{"formula": "Pb1 S2 Se2 Sn7 Te4", "sg": "P1, #1", "xc": "PBEsol", "average volume per atom [Å^3/atom]": 28.1}
{"formula": "L11 NiCu", "sg": "R3̄m, #166", "xc": "optB88-vdW", "average volume per atom [Å^3/atom]": 11.3}
{"formula": "ordered GeS₀.₇₅Se₁.₂₅", "sg": "C2, #5", "xc": "MACE-MPA-0 (machine-learned potential)", "average volume per atom [Å^3/atom]": 27.3}
{"formula": "Al1 Ni1", "sg": "P4/mmm, #123", "xc": "PBEsol", "remark": "doubtful", "average volume per atom [Å^3/atom]": 11.7, "expt.": "Al1 Ni1 (Pm-3m): volume 11.96 Å³/atom (diffraction)"}
{"formula": "Co1 Fe1 Ti2", "sg": "Fm3̄m, #225", "xc": "r2SCAN", "remark": "doubtful", "average volume per atom [Å^3/atom]": 13.2}
{"formula": "Cu1 O2 Sc1", "sg": "C2/m, #12", "xc": "LDA+U", "average volume per atom [Å^3/atom]": 12.2, "expt.": "Cu1 O2 Sc1 (P63/mmc): volume 12.77 Å³/atom (100 K, diffraction)"}
{"formula": "SrGeTeS6", "sg": "P312", "xc": "SevenNet-0 (machine-learned potential)", "average volume per atom [Å^3/atom]": 25.9}
{"formula": "Mg3SSe2", "sg": "P3m1", "xc": "PET-OMAD-S (machine-learned potential)", "average volume per atom [Å^3/atom]": 24.9}